DFT results

| crystal | space group | theory | Eg^PBE0 [eV] | lab value |
|---|---|---|---|---|
| Ca2H(BH4)3 | C2 | PBE0 | 6.07 | - |
| SiO2 | Cmc21, #36 | PBE0 | 8.40 | SiO2 (amorphous, fused silica): band gap = 8.9 eV |
| MnCs2Br5 | P4/mmm, #123 | PBE0 | 2.21 | - |
| MgNa2S2 | P-3m1, #164 | PBE0 | 4.09 | - |
| FeCaNaF6 | P-31c, #163 | PBE0 | 6.26 | - |
| Eu3P2O8 | R-3m, #166 | PBE0 | 3.97 | - |
| MnB2O4 | P21, #4 | PBE0 | 6.54 | - |
| CsCl-type CsI | - | PBE0 | 5.64 | band gap = 6.14 eV (at 9 K, by three-photon spectroscopy, on a single crystal) |